{"compound": "InGa2PSb2", "space_group": "Cm", "system": "(010) surface, 8.5 Å film", "method": "LDA", "remark": "doubtful: it includes the strain energy of another functional's geometry", "surface formation energy [J/m2]": 0.6}
{"compound": "L12 Ni3Sn", "system": "point defect Zr_{Sn}, 1 in every 8 substituted", "method": "r2SCAN", "unit-cell parameter a [angstrom]": 3.691, "mean dopant–neighbour distance over the 12 closest atoms [angstrom]": 2.616, "volume change per atom [%]": 0.229}
{"compound": "Sc3HfSn2C2", "space_group": "P3m1", "method": "PBEsol", "bulk modulus B0 [GPa]": 111}
{"compound": "AuAg8", "space_group": "I4/mmm", "system": "(110) surface, 12.2 Å film", "method": "r2SCAN", "surface formation energy [J/m2]": 1.0}
{"compound": "ZrIrGa2", "space_group": "Cmcm", "system": "point defect Mo_{Zr}, 1 in every 8 substituted", "method": "HSE06", "average DOS within approximately ±0.4 eV of the Fermi level [states/eV per atom]": 0.277}
{"compound": "HfVS2Se2", "space_group": "Cm", "system": "neutral S vacancy (next to 2 Hf and 1 V), 36-atom cell, from the pure elements", "method": "r2SCAN+D3(BJ)", "ΔEf [eV]": 2.2}
{"compound": "pyrite-type FeTe2", "method": "LDA", "volume per atom [Å³/atom]": 19, "experimental value": "FeTe2 (Pnnm): volume 21.44 Å³/atom (diffraction)"}
{"compound": "NaAgF2", "space_group": "C2/m", "method": "r2SCAN+D4", "volume per atom [Å³/atom]": 15}
{"compound": "Mg3Y3PtGa2", "space_group": "P31m", "system": "point defect Va_{Y}⁰, simulation box of 27 atoms", "method": "HISS", "average DOS within approximately ±0.4 eV of the Fermi level [states/eV per atom]": 0.596}
{"compound": "Ni5Ga2Si", "space_group": "I4/mmm", "system": "(100)-oriented surface, d_slab = 9.1 Å", "method": "HSE06", "calculated bandgap energy [eV]": 0.0}
{"compound": "Zr2InGa2", "space_group": "P4/mbm", "method": "r2SCAN+SOC", "average DOS within approximately ±0.4 eV of the Fermi level [states/eV per atom]": 0.441}
{"compound": "MgFeNi2C", "space_group": "P4/mmm", "method": "WC", "magnetic moment per atom [Bohr magnetons per atom]": 0.0}
{"compound": "Rb5NaO2Te", "space_group": "P4/mmm", "method": "RS-DDH", "calculated largest energy gap near the Fermi level [eV]": 2.641, "calculated energy gap between occupied and unoccupied states [eV]": 2.641}
{"compound": "auricupride (AuCu3)", "system": "point defect Ti_{Au}, 1 in every 8 substituted", "method": "PET-MAD-S 1.6 (machine-learned potential)", "energy of substitution [eV]": 0.0}
{"compound": "LiZrRhPb", "space_group": "F-43m", "system": "(110)-oriented surface, d_slab = 13.7 Å", "method": "PET-OMat-S (machine-learned potential)", "surface formation energy [J/m2]": 1.2}
{"compound": "ThS2", "space_group": "Fm-3m", "system": "point defect Va_{Th}⁰, simulation box of 48 atoms", "method": "r2SCAN", "M_tot per cell [μ_B]": 4, "max. atomic spin moment ms [μ_B]": 0.365}
{"compound": "KH3O2", "space_group": "P21/c", "system": "Cs substituting for K, 1 in 8", "method": "PBEsol", "energy of substitution [eV]": 0.2}
{"compound": "ilmenite-type ZnSnO3", "system": "point defect Mn_{Sn}, 1 in every 8 substituted", "method": "r2SCAN0", "calculated largest energy gap near the Fermi level [eV]": 4.722, "calculated energy gap between occupied and unoccupied states [eV]": 4.722, "M_tot per cell [μ_B]": 3, "max. atomic spin moment ms [μ_B]": 2.850, "experimental value": "undoped ZnSnO3 (R-3): optical gap 3.7 eV (at an unstated temperature, by optical absorption)"}
{"compound": "Y2VAsO8", "space_group": "I-4m2", "method": "PET-OMat-S+D3(BJ) (machine-learned potential)", "C44 [GPa]": 51.90, "Poisson's ratio from the Hill-averaged bulk and shear moduli": 0.325, "longitudinal sound speed in the polycrystalline material [km s⁻¹]": 6.719, "S-wave velocity of the polycrystalline material [km s⁻¹]": 3.419, "Debye temperature ΘD from the average sound velocity [K]": 480.4}
{"compound": "Hf3S4SeTe", "space_group": "Cm", "system": "two-dimensional crystal, 2-layer", "method": "vdW-DF3-opt2", "remark": "doubtful", "ionization potential [eV]": 5.3}
{"compound": "RuB2", "space_group": "Pmmn", "system": "Sb substituting for Ru, 25% Sb", "method": "r2SCAN", "unit-cell parameter a [angstrom]": 2.922, "b lattice parameter [angstrom]": 4.779, "lattice parameter c [angstrom]": 4.133, "mean dopant–neighbour distance over the 8 closest atoms [angstrom]": 2.357, "volume change per atom [%]": 7.109}
{"compound": "Nb5TiC6", "space_group": "C2/m", "system": "(010)-oriented surface, d_slab = 14.1 Å", "method": "PBEsol", "work function φ [eV]": 3.8}
{"compound": "Hf2Ru", "space_group": "P4/mmm", "system": "(110)-oriented surface, d_slab = 6.8 Å", "method": "HSE06", "average DOS within approximately ±0.2 eV of the Fermi level [states/eV per atom]": 0.572}
{"compound": "Ti5Au2Al", "space_group": "I4/mmm", "system": "(100) surface, 8.0 Å film", "method": "r2SCAN", "work function φ [eV]": 4.1}
{"compound": "InGaBSb3", "space_group": "Imm2", "system": "(100) surface, 4.1 Å film", "method": "HSE06", "calculated lowest direct band-gap energy E_dir [eV]": 0.869}
{"compound": "HfSnPtSe6", "system": "two-dimensional crystal", "method": "HSEsol", "ionization potential [eV]": 6.3}
{"compound": "Cd3Zn5S2Te6", "space_group": "Cm", "system": "point defect Au_{Cd} (next to 1 S and 3 Te), 1 in every 6 substituted", "method": "PET-OMAD-S (machine-learned potential)", "energy of substitution [eV]": 1.2}
{"compound": "CsRbTlBi", "system": "(010)-oriented slab, thickness ≈ 9 Å, indices referred to the ordered cell", "method": "PBEsol", "work function φ [eV]": 2.3}
{"compound": "LaPdPb", "space_group": "P-62m", "system": "(10-10)-oriented surface, d_slab = 6.7 Å", "method": "r2SCAN+rVV10", "surface formation energy [J/m2]": 1.2}
{"compound": "Mo2RuNi", "space_group": "P4/mmm", "system": "point defect Mn_{Ni}, 1 in every 8 substituted", "method": "r2SCAN+rVV10", "average DOS within approximately ±0.4 eV of the Fermi level [states/eV per atom]": 0.678, "electron spin polarization in an energy window around EF [%]": -7.33, "M_tot per cell [μ_B]": 3.279, "max. atomic spin moment ms [μ_B]": 3.225}
{"compound": "K3AlO3", "space_group": "C2/m", "system": "point defect Va_{K}⁰ (site 2 of 3), simulation box of 28 atoms", "method": "PBEsol", "M_tot per cell [μ_B]": 1, "max. atomic spin moment ms [μ_B]": 0.146}
{"compound": "CoNiSi", "space_group": "Pnma", "method": "optB86b-vdW", "average DOS within approximately ±0.4 eV of the Fermi level [states/eV per atom]": 0.791}